DFT results

DFT (r2SCAN) predicts that O₁₂Tl₆W (space group R-3) has a cell volume per atom of 14 Å³ per atom. DFT (r2SCAN) predicts that Al₂GeN₄Zn (space group I-42m) has a cell volume per atom of 11 Å³ per atom. HSE06+D3 predicts that AgCuSiTe₄Zn (space group I-4) has a cell volume per atom of 27 Å³ per atom. r2SCAN+rVV10 predicts that Sc₄SiTe₃ (space group Pm-3m) has a cell volume per atom of 24 Å³ per atom. In experiments on B2BaF8 (C2/m), the volume is 12.61 Å³/atom (200 K, diffraction). DFT (r2SCAN) predicts that B₂BaF₈ (space group C2/m) has a cell volume per atom of 13 Å³ per atom. r2SCAN+U gives CrGeO₅Y (space group Pbam) a cell volume per atom of 11 Å³ per atom. hybrid DFT (HSE06) predicts that Ba₈In₈O₁₉ (space group Cm) has a cell volume per atom of 17 Å³ per atom. hybrid DFT (HSE06) predicts that Mg₂O₃Zn (space group P-3m1) has a cell volume per atom of 9 Å³ per atom. r2SCAN+rVV10 predicts that AgCsTe₃Zr (space group Cmcm) has a cell volume per atom of 33 Å³ per atom. DFT (r2SCAN) gives Sc₃Tl₂Zn (space group P4/mmm) a cell volume per atom of 21 Å³ per atom. r2SCAN+rVV10 gives BaCaZn (space group P4/nmm) a cell volume per atom of 35 Å³ per atom. DFT (r2SCAN) predicts that In₃MgSr (space group I-4m2) has a cell volume per atom of 28 Å³ per atom.